Simulation summary

Ni3Sn2Sb2 [C2/m], (110) surface, 11.3 Å film by DFT-PBE -> DOS within ~0.2 eV of EF 0.357 states/eV per atom
AlNbO4 (010) surface [Pbcn], 16.9-Å-thick slab by HSE06@PBE -> computed bandgap energy 4.66 eV
B1 YN (110) surface, 6.9-Å-thick slab by SevenNet-0 (machine-learned potential) -> surface energy per unit area 1.70 J/m2
TiNiSi2 [P4/mmm], vanadium-on-Ti substitution, on 1 of 8 sublattice sites by DFT-PBE -> DOS within ~0.4 eV of EF 0.532 states/eV per atom
LiInAsCl (11-20) surface [R3m], 8.4-Å-thick slab by HSE06@PBE -> CBM depth below vacuum 3.35 eV
TiMoN2 [P63/mmc] by DFT-PBE -> a 2.862 Å, c lattice constant 11.18 Å
rock-salt InP [Fm-3m] by PET-OMat-S (machine-learned potential) -> mean atomic volume 21.2 Å³ per atom [experiment: InP (F-43m): volume = 25.41 Å³/atom (diffraction)]
ZrSnGeSiO8 [Imm2] by rigid-ion Morse (force field) -> frequency of the highest optical mode at Γ in the computed cell 1020 cm-1
monoclinic Ga2O3 (100) surface, 17.9-Å-thick slab by HSE06@PBE -> CBM depth below vacuum 4.41 eV [experiment: electron affinity = 4 eV (single crystal, (100) face, photoemission spectroscopy)]
CsVBr3 [P63/mmc], neutral vacancy on the vanadium sublattice, 30-atom supercell by r2SCAN+D3(BJ) (remark: not the ground state) -> net spin magnetisation per cell 13 μB, highest spin magnetic moment among all atomic sites 2.416 μB
HfWCN [P3m1], Nb substituting for Hf, 1 in 9 by DFT-r2SCAN -> ΔE_sub 0.09 eV
MgZnO2 (010) surface [Cm], 5.0-Å-thick slab by PET-MAD-S 1.6 (machine-learned potential) -> surface energy per unit area 1.40 J/m2
Sr2ZrRuO6 [I4/m], neutral vacancy on the O sublattice (6-fold site), relative to the pure elements, supercell of 30 atoms by DFT-PBEsol -> E_form 4.96 eV
PdAu [P4/nmm], (110) surface, 8.1 Å film by DFT-PBEsol -> computed bandgap energy 0.00 eV
CsSrBr2Cl [Pm] by rev-vdW-DF2 (remark: doubtful) -> orientationally averaged effective hole mass (harmonic average) 1.632 m₀
W4S5Se3 [Pm], In-on-W substitution (site 3 of 4), 25% In substitution by DFT-r2SCAN -> computed energy gap between occupied and unoccupied states 0.000 eV
TiGeSi (110) surface [Fdd2], 6.4-Å-thick slab by DFT (LDA) -> DOS within ~0.2 eV of EF 0.665 states/eV per atom
W2MoS3Se3 [Cm] by PBE+D3(BJ) -> E_f -0.79 eV per atom
SrPbZrTiO6 [I-4] by DFT-r2SCAN (remark: doubtful) -> orientationally averaged effective hole mass (harmonic average) 1.221 m₀
AlB3N4, 2D slab by DFT-PBE -> mean nearest-neighbor separation 1.501 Å, height difference Δz between the highest and lowest atoms 0.000 Å, a 5.361 Å, mean interatomic distance between boron and its 3 nearest neighbouring atoms 1.496 Å, mean interatomic distance between aluminum and its 3 nearest neighbouring atoms 1.711 Å
HfSiTe4 (110) surface [Cmc21], 11.4-Å-thick slab by DFT-PBE -> valence band maximum below the vacuum level 4.70 eV
HfAl3 [Fmmm] by DFT-PBEsol (remark: doubtful: it relaxed to a cell whose proportions differ from the given one's by over 8%) -> mean atomic volume 16.8 Å³ per atom
Sr2ZrTiO6 (100) surface [I4/m], 5.6-Å-thick slab by DFT-PBEsol -> computed bandgap energy 3.63 eV
Cu2AlGaS4 [I-4], neutral Cu vacancy (site 2 of 2), 32-atom cell by PBE+D3(BJ) (remark: doubtful: the moment doesn't fit the electron count, so bands are partly filled on this k-mesh) -> net spin magnetisation per cell 0.809 μB, highest spin magnetic moment among all atomic sites 0.075 μB